r2SCAN+D3(BJ) gives C18H14O2Se2 [P-1] (+0.75% biaxial strain in the (010) plane) a unit cell dimension a of 3.889 Å, a length of lattice vector b of 10.02 Å, a c-axis length of 10.87 Å, a density of 1.802 g cm⁻³, an average distance from each atom to its closest neighbor of 1.174 Å and a d<sub>min</sub>(C–first shell) of 1.083 Å. GGA-PBEsol gives 10H-zinc sulfide a volume of 19.2 Å³ per atom. Measurements on ZnS (P63mc) find a volume of 19.76 Å³/atom (10-layer polytype, diffraction). vdW-DF-cx gives ordered Hg<sub>0.5</sub>Zn<sub>0.5</sub>Se [Pm] (remark: doubtful: it includes the strain energy of another functional's geometry) an energy relative to the Cm ordering with 58% unlike pairs of 4.731 meV atom⁻¹. GGA-PBEsol predicts that Nb2Rh2AlSb [I-42d] (remark: without LO-TO splitting) has a top zone-centre optical mode of 320 cm-1. vdW-DF-cx predicts that AlAgMg<sub>2</sub>Te<sub>4</sub> [I-42m] (under biaxial strain of -0.5% in the (100) plane) has an average electron effective mass of 0.15 m0. DFT-LDA predicts that MgBi2O6 [C2/m] (remark: doubtful: the average over energy may be far from the value at the Fermi level itself, and can even change the other way) has an electronic DOS in a window of about ±0.2 eV centered on the Fermi energy of 0.333 states/eV per atom. MACE-MPA-0 (machine-learned potential) predicts that ZrO2 [Pbcn] has a volume of 13.0 Å³ per atom. As measured, ZrO2 (P21/c) has a volume of 11.70 Å³/atom (diffraction). GGA-PBEsol gives L12 FePt3 [Pm-3m] (+0.8% biaxial strain in the (001) plane) (remark: not the ground state) a volume of 14.4 Å³ per atom. Measurements on unstrained FePt3 (Pm-3m) find a volume of 14.42 Å³/atom (diffraction). SevenNet-0 (machine-learned potential) predicts that SnMg<sub>2</sub>Ge<sub>2</sub>O<sub>8</sub> [C2/m] has a formation energy of -2.00 eV atom⁻¹. GGA-PBEsol gives neptunium [P4/nmm] (under biaxial strain of +2.4% in the (001) plane) a theoretical band-gap energy of 0.00 eV. In experiments on unstrained Np (β, P4/nmm), the band gap is 0 eV (metallic, no gap). r2SCAN+rVV10 gives Ta4MoSSe9 [R3m] (+1.2% biaxial strain in the (0001) plane) an out-of-plane strain normal to (0001) of -0.463 %. HISS gives Al2SiO5 [Cmcm] an average electron effective mass of 0.44 m0. r²SCAN gives Ni<sub>7</sub>Mn<sub>3</sub> [C2/m] (remark: not the ground state) an average Mn-site bond length (12 nearest neighbors) of 2.534 Å. PET-OMat-S (machine-learned potential) predicts that FeIn3 [P42/mnm] has a formation energy of 0.04 eV atom⁻¹. rVV10 gives Fe<sub>2</sub>Te [Cmcm] a spin polarization ratio near the Fermi energy of 5.07 %. r2SCAN+D3(BJ) predicts that PbF4 [C2/c] (remark: doubtful) has a hole conductivity effective mass (directional harmonic mean) of 2.850 m0. GGA-PBEsol predicts that IrCo3Ag3Cu [P-4m2] has a unit cell dimension a of 3.852 Å, a c-axis length of 7.217 Å, a density of 11.73 g cm⁻³ and an average distance from each atom to its closest neighbor of 2.596 Å. GGA-PBEsol predicts that Co<sub>2</sub>Fe<sub>2</sub>Mn<sub>3</sub> [Fmmm] (uniaxial strain ε = +2.4% along [001]) has a volume of 10.8 Å³ per atom. OFR2 predicts that Cu<sub>2</sub>Ni<sub>4</sub>Co [C2/m] has an electronic DOS in a window of about ±0.2 eV centered on the Fermi energy of 1.079 states/eV per atom, a spin polarization ratio near the Fermi energy of -67.55 % and a maximum spin magnetic moment on a single atom of 1.801 μ_B. WC gives LiRbGeF<sub>6</sub> [P312] (remark: doubtful: it includes the strain energy of another functional's geometry) a formation energy of -2.74 eV atom⁻¹. mBEEF predicts that Y3Te2Se2 [C2/m] has a theoretical band-gap energy of 0.00 eV. AM05 gives Pt<sub>3</sub>LaB [P4mm] an electronic DOS in a window of about ±0.2 eV centered on the Fermi energy of 0.131 states/eV per atom. r²SCAN gives In<sub>4</sub>Au<sub>3</sub> [C2/m] a volume of 23.0 Å³ per atom. HSE predicts that AlB2-type tantalum diboride (+2.4% shear, axes [0001] and [11-20]) has a theoretical band-gap energy of 0.00 eV. Measurements on unstrained TaB2 (P6/mmm) find a band gap of 0 eV (metallic, no gap). r²SCAN gives RbTaP2O8 [C2/m] (+1.5% uniaxial strain along [001]) (remark: doubtful) an average electron effective mass of 1.33 m0. r²SCAN predicts that Al7P2As4Sb [R3m] (at 4 GPa) has a unit cell dimension a of 3.956 Å, a c-axis length of 68.03 Å, a density of 3.632 g cm⁻³, an average distance from each atom to its closest neighbor of 2.400 Å and an average Al-site bond length (4 nearest neighbors) of 2.427 Å. r²SCAN predicts that ordered Mg<sub>0.25</sub>Zn<sub>0.75</sub>O [Pmc2<sub>1</sub>] (+3% shear, axes [010] and [001]) has a hole conductivity effective mass (directional harmonic mean) of 0.878 m0, an E<sub>strain</sub> of 1.396 meV atom⁻¹ and a shear stress τ of 1.264 GPa. DFT-LDA predicts that NiRu7 [P-6m2] (-0.5% biaxial strain in the (10-10) plane) has an electronic DOS in a window of about ±0.2 eV centered on the Fermi energy of 1.113 states/eV per atom. PET-OMAD-S+D3(BJ) (machine-learned potential) gives C<sub>6</sub>N<sub>12</sub>O<sub>16</sub> [P2<sub>1</sub>/c] (under 3 GPa pressure) a volume of 10.3 Å³ per atom. Measurements on C6N12O16 (P21/c) at ambient pressure find a volume of 12.14 Å³/atom (298 K, diffraction). PET-OMAD-S (machine-learned potential) predicts that platinum(II) sulfide [P4<sub>2</sub>/m] (under biaxial strain of -2% in the (100) plane) has a volume of 16.6 Å³ per atom. In the lab, unstrained PtS (P42/mmc) shows a volume of 18.36 Å³/atom (diffraction). GGA-PBEsol predicts that ScU3Cu8Si8 [I4mm] (+4.5% biaxial strain in the (001) plane) has an electronic DOS in a window of about ±0.4 eV centered on the Fermi energy of 1.123 states/eV per atom, a spin polarization ratio near the Fermi energy of 64.30 %, a maximum spin magnetic moment on a single atom of 1.874 μ_B, an E<sub>strain</sub> of 24.20 meV atom⁻¹ and an average in-plane stress (tensile positive) of 5.999 GPa. r²SCAN predicts that V<sub>2</sub>ZrN [Cmmm] (under 15 GPa pressure) has an electronic DOS in a window of about ±0.2 eV centered on the Fermi energy of 0.824 states/eV per atom and an average electron speed at the Fermi level of 2.381 10⁵ m/s.